Computed values

| compound | space group | system | method | remark | result | measured |
|---|---|---|---|---|---|---|
| HfO8Si2Zr | I-4m2, no. 119 | - | PBEsol | - | energy of formation -3.29 eV/atom | - |
| Al2Bi3Ga2Sb | Pm, no. 6 | - | MACE-MPA-0 (machine-learned potential) | doubtful: it relaxed to a cell whose proportions differ from the given one's by over 8% | volume 30.9 Å³/atom | - |
| AlBi2O6Ti | R-3, no. 148 | +2.4% biaxial strain in the (0001) plane | r²SCAN | - | theoretical band gap 0.00 eV | - |
| ilmenite-type O3SnZn | - | - | HSE06@PBE | - | theoretical smallest direct gap 3.095 eV | optical gap = 3.7 eV (at an unstated temperature, by optical absorption) |
| AlO3Sc | R3c, no. 161 | on the lattice of ScGaO3 | PBE | - | mean distance to the nearest neighbour 1.970 Å; mean distance from the Al site to its 6 nearest neighbours 2.018 Å | - |
| cubic BaTiO3 | Pm-3m | - | optB88-vdW | - | theoretical band gap 1.68 eV | band gap = 3.41 eV (thermal gap from high-temperature equilibrium conductivity (above 600 C), conductivity minimum vs PO2) |
| beta-N4Si3 | - | - | optB88-vdW | - | theoretical smallest direct gap 4.584 eV | N4Si3 (cubic spinel, Fd-3m): band gap = 4.8 eV (powder, soft X-ray absorption and emission spectroscopy) |
| SrCdO2 | P4/mmm | on the lattice of SrFeO2 | CHGNet 0.3.0 (machine-learned potential) | - | bulk modulus 147 GPa | - |
| Ge2HfO6Zr | P4/mmm, no. 123 | - | PBE | doubtful | mean electron mass 0.28 m_e | - |
| NbTe4W | P-6m2, no. 187 | - | r²SCAN | - | density of states within about 0.2 eV of the Fermi level 0.510 states/eV per atom | - |
| ReSe4Sn | P2/m, no. 10 | - | rev-vdW-DF2 | - | density of states within about 0.2 eV of the Fermi level 0.676 states/eV per atom; spin polarisation near the Fermi level 16.66 %; largest spin moment on one atom 0.712 μB | - |
| hcp Al | - | - | optB88-vdW | - | lowest optical phonon at the zone centre (negative if imaginary) 105.2 cm⁻¹ | - |
| BaSr7Zn4S12 | Pm | - | LDA | - | theoretical smallest direct gap 2.189 eV | - |
| Hf2LaO7Y | Imma, no. 74 | - | PBEsol | - | energy of formation -3.69 eV/atom | - |
| Sr2Pb2ZrSnTi2O12 | I4mm | - | PBEsol | - | theoretical smallest direct gap 1.776 eV | - |
| LuLaPCl | R3m | - | SevenNet-0 (machine-learned potential) | - | bulk modulus 59 GPa | - |
| O6SnSr2Ti | I4/m, no. 87 | +2% uniaxial strain along [110] | HSE03 | - | theoretical band gap 4.07 eV | - |
| MoS4Ti | Cmmm, no. 65 | - | r²SCAN | - | density 3.949 g/cm³; mean distance to the nearest neighbour 2.369 Å; lattice constant a 8.229 Å; lattice constant b 8.374 Å; lattice constant c 3.320 Å; mean distance from the Ti site to its 6 nearest neighbours 2.403 Å | - |
| Mn3NZn | Pm-3m, no. 221 | - | PBEsol | - | net moment 0.77 μB/atom | - |
| AsCu3S4 | P-43m, no. 215 | - | PBE | - | volume 23.8 Å³/atom | AsCu3S4 (Pmn21): volume = 18.27 Å³/atom (diffraction) |
| Hf2CN | R-3m | -1% biaxial strain in the (0001) plane | MACE-MPA-0 (machine-learned potential) | - | volume 11.9 Å³/atom | - |
| Se2W | - | 2D slab | LDA | - | electron affinity 3.67 eV | - |
| Mo2SSe3 | - | sheet, +2% uniaxial strain in its plane, at right angles to a shortest lattice vector, other dimensions held | r²SCAN | doubtful | electron affinity 3.90 eV | - |
| Ga8NiY2 | P4/mmm, no. 123 | - | PBE | - | lattice constant a 4.270 Å; lattice constant c 11.09 Å | - |
| ScV5Si5 | C2/m | - | PBE | - | lattice constant a 17.86 Å; lattice constant b 4.931 Å; lattice constant c 7.607 Å; β of the conventional cell 115.2 ° | - |
| AlAs4GaIn2 | R3m, no. 160 | - | LDA | - | lattice constant a 4.126 Å; lattice constant c 40.46 Å; density 5.228 g/cm³; mean distance to the nearest neighbour 2.493 Å; shortest distance from Al to its first shell of neighbours 2.449 Å; longest distance from Al to its first shell of neighbours 2.493 Å | - |
| Cd3Zn5S5Se3 | Cm | - | Stillinger-Weber (force field) | - | bulk modulus 72 GPa | - |
| zincblende AlSb | - | +1.5% biaxial strain in the (001) plane | PBE+D3 | - | energy relative to the unstrained cell 3.342 meV/atom; mean in-plane stress, positive in tension 1.187 GPa | - |
| Ba10InAl10Bi | Pmm2 | +1.6% biaxial strain in the (001) plane | PBEsol | - | density of states within about 0.4 eV of the Fermi level 0.535 states/eV per atom; energy relative to the unstrained cell 3.584 meV/atom; mean in-plane stress, positive in tension 1.096 GPa | - |
| O6SnSrTi2 | Amm2, no. 38 | - | PBE | - | volume 13.9 Å³/atom | - |
| ordered Hf0.75Ti0.25S2 | - | 2D slab, on the lattice of Hf3TiSe8 | PBEsol | - | mean electron mass 0.60 m_e | - |
| Bi3SbTe6 | Pm | - | HSE06 | - | theoretical smallest direct gap 0.704 eV | - |